We ran HSE on Rb$_7$NaSi$_8$ in No. 205 and found that its calculated band gap is 2.31 eV.
When HgIn$_2$S$_4$ thiospinel is calculated with GW (G0W0 from r2SCAN), the calculated least direct gap is 1.74 eV, the quasiparticle weight at valence top is 0.75, the quasiparticle weight at conduction bottom is 0.79, the calculated band gap with spin-orbit coupling is 1.49 eV and the calculated least direct gap with spin-orbit coupling is 1.71 eV. Experiment gives it a smallest direct gap of 1.75 eV (optical reflection) and a band gap of 2.0 eV (spinel).
We ran r²SCAN on Y$_3$Ag$_2$Al$_3$ in No. 63 and found that its mean Bader charge (Y) is 1.59 e, its mean Bader charge (Ag) is -1.93 e and its mean Bader charge (Al) is -0.30 e.
We ran HSE on C12H12CuN2O6 in Cc and found that its sizes of the largest moments within atomic spheres (Cu) is 0.74 μB.
We ran r²SCAN on MnPd$_7$Ge$_2$ in No. 139 and found that its resistivity times mean free path along worst axis is 29.3 ×10⁻¹⁶ Ω m².
We ran r²SCAN on NiPd3Ge2 in Ibam and found that its permittivity at 633 nm (ε1) is -4.4 and its permittivity at 633 nm (ε2) is 20.
We ran r²SCAN on Ba$_3$CaRuO$_6$ in No. 167 and found that its net moment is 0.00 μB per atom.
When BiCdNpO6 in P-31c is calculated with r²SCAN, the field gradient Vzz (O) is -4.47 ×10²¹ V/m², the field gradient's asymmetry (O) is 0.90, the quadrupole coupling size (O) is 2.76 MHz and the highest NQR line (O) is 0.743 MHz.
When π-phase Mg$_3$FeAl$_9$Si$_5$ is calculated with r²SCAN, the resistivity times mean free path along worst axis is 30.5 ×10⁻¹⁶ Ω m².
We ran r²SCAN on Pd$_7$InAs$_2$Te$_2$ in No. 139 and found that its volume is 19.3 Å³ per atom.
When TaMn in Pm-3m is calculated with r²SCAN, the nearest neighbours (Ta–Mn) is 2.64 Å.
We ran r²SCAN on Mn$_2$As$_3$ in No. 12 and found that its volume is 18.4 Å³ per atom.
When Rb$_3$K$_3$PuBr$_8$ in No. 166 is calculated with r2SCAN+U, the calculated band gap is 0.53 eV.
When Fe$_3$NiAl$_4$ in No. 123 is calculated with r²SCAN, the resistivity times mean free path along worst axis is 24.9 ×10⁻¹⁶ Ω m² and the spin polarisation of current is 36 %.
When Ba$_2$PdZnAl$_6$ in No. 166 is calculated with r²SCAN, the permittivity at 633 nm (ε1) is 5.8 and the permittivity at 633 nm (ε2) is 24.
We ran r²SCAN on LaCoAl in P21/c and found that its volume is 21.1 Å³ per atom.